DFT results

We ran PET-OMat-S (machine-learned potential) on ZrNbCrN3 [Imm2] (-0.75% biaxial strain in the (001) plane) and found that its volume is 10.7 Å³/atom.

We ran PBE on tetragonal WRbN2F [P4/mmm, tetragonal] and found that its volume is 14.0 Å³/atom.

We ran PBEsol on orthorhombic ordered Sn0.25Si0.25Ge0.5 [Pmm2, orthorhombic] and found that its volume is 24.8 Å³/atom.

When monoclinic TaYLi4O6 [C2, monoclinic] is calculated with PBEsol, the volume is 10.1 Å³/atom.

When rhombohedral AlGa3P3As [R3m, rhombohedral] is calculated with GFN1-xTB (tight binding), the volume is 22.4 Å³/atom.

When orthorhombic W3V [Cmmm, orthorhombic] (biaxially strained by +2.4% in the (010) plane) is calculated with r²SCAN, the volume is 15.7 Å³/atom.

Experimentally, unstrained Ti3C2Si (P63/mmc) has a volume of 11.96 Å³/atom (diffraction). When alpha-Ti3C2Si (biaxially strained by -1.5% in the (0001) plane) is calculated with CHGNet 0.3.0 (machine-learned potential), the volume is 11.9 Å³/atom.

When tetragonal Zn4As2S [P4/mmm, tetragonal] is calculated with optB88-vdW, the volume is 20.0 Å³/atom.

As measured, CdS (P63mc) has a volume of 25.12 Å³/atom (diffraction). We ran MS2 on greenockite (cadmium monosulfide) and found that its volume is 25.4 Å³/atom.

We ran MACE-MPA-0 (machine-learned potential) on In2GeSiO7 [C2/m] (C2/m order with 0% unlike pairs) and found that its volume is 13.0 Å³/atom.

When trigonal Al2GaSb3 [P3m1, trigonal] (+1.2% uniaxial deformation along [0001]) is calculated with PBE, the volume is 30.4 Å³/atom.

Experimentally, unstrained KLuS2 (R-3m) has a volume of 24.61 Å³/atom (301 K, diffraction). We ran r²SCAN on rhombohedral potassium lutetium sulfide (KLuS2) [R-3m, rhombohedral] (biaxially strained by -3% in the (10-10) plane) and found that its volume is 23.6 Å³/atom.

When monoclinic TaInN2O [C2/m, monoclinic] (at 12 gigapascals) is calculated with PET-OMat-S (machine-learned potential), the volume is 11.8 Å³/atom.

We ran PBEsol on trigonal MoTiN2 [P-3m1, trigonal] (P-3m1-type order, 25% pairs of dissimilar atoms) and found that its volume is 9.6 Å³/atom.

As measured, unstrained ZnK4P2 (R-3m) has a volume of 34.53 Å³/atom (diffraction). We ran r²SCAN on orthorhombic ZnK4P2 [C2221, orthorhombic] (biaxially strained by +4.5% in the (001) plane) and found that its volume is 33.4 Å³/atom.

Experimentally, Ag2O (Pn-3m) has a volume of 17.50 Å³/atom (diffraction). We ran PBEsol on cuprite-type disilver oxide and found that its volume is 17.5 Å³/atom.

When orthorhombic NbBiSr2O6 [Pmm2, orthorhombic] is calculated with PBEsol, the volume is 16.6 Å³/atom.

We ran PBEsol on cubic gadolinium dodecaboride (GdB12) [Fm-3m, cubic] and found that its volume is 8.0 Å³/atom.

When Au2NiAg [F-43m] is calculated with PET-OMat-S (machine-learned potential), the volume is 16.2 Å³/atom.

Experiment gives SrZrO3 (Pnma) a volume of 13.79 Å³/atom (diffraction). We ran r²SCAN+rVV10 on tetragonal strontium zirconium trioxide (SrZrO3) [P4mm, tetragonal] and found that its volume is 14.2 Å³/atom.

We ran SevenNet-l3i5 (machine-learned potential) on Co4AgCu3 [I4/mmm] and found that its volume is 12.3 Å³/atom.

When rhombohedral HgCd4SSe4 [R3m, rhombohedral] (at 2 gigapascals) is calculated with MACE-MPA-0 (machine-learned potential), the volume is 28.3 Å³/atom.

Measurements on CdSe (P63mc) find a volume of 28.05 Å³/atom (diffraction). When zinc-blende CdSe [F-43m] is calculated with PBE+D3(BJ), the volume is 28.6 Å³/atom.

When cubic TiZrBa2O6 [Fm-3m, cubic] (R3m symmetry prior to optimization) is calculated with WC, the volume is 13.6 Å³/atom.